ordered Ge0.5Si0.5O2 in P2_12_12, neutral V_Ge, 24 atoms per supercell; PBE; total magnetic moment per cell 4 μ_B; maximum local spin moment 0.473 μ_B
2H-MoTe2 in P63/mmc, sheet, 2 layers; HSE06@PBE; calculated minimum direct energy gap 1.577 eV; vs experiment: bulk MoTe2 (P63/mmc): smallest direct gap = 1.06 eV (spectroscopic ellipsometry)
SrBiO2Cl in Cmcm, (100) surface, film thickness 11.4 Å; r²SCAN; ⟨d_NN⟩ 2.366 angstrom; film thickness (nucleus to nucleus) 12.53 angstrom; smallest interatomic separation 2.059 angstrom
alpha-GeSe in Pnma, sheet, 3 layers; LDA; VBM depth below vacuum 4.47 eV; vs experiment: GeSe (orthorhombic layered, Pnma): ionisation energy = 5.48 eV (XPS)
MnFeP2Te6 in R3, free-standing 2D crystal, layer number N = 1; rVV10; vacuum work function 4.67 eV
InS in P6_3/mmc, free-standing 2D crystal, 4 layers thick; HSE06; calculated minimum direct energy gap 1.954 eV; vs experiment: bulk InS (Pnnm): smallest direct gap = 2.45 eV (single crystal, 290 K, electroreflectance)
WMoS3Se in P3m1, neutral Li interstitial, 24-atom cell, from the pure elements; LAK (remark: doubtful: it includes the strain energy of another functional's geometry); defect formation energy -0.22 eV
θ-Al2O3; PBE; lattice parameter a 11.93 angstrom; cell length b 2.941 angstrom; cell parameter along the c axis 5.670 angstrom; vs experiment: a = 11.795, b = 2.91, c = 5.621 Å (powder, diffraction structure refinement, on the paper's own axes)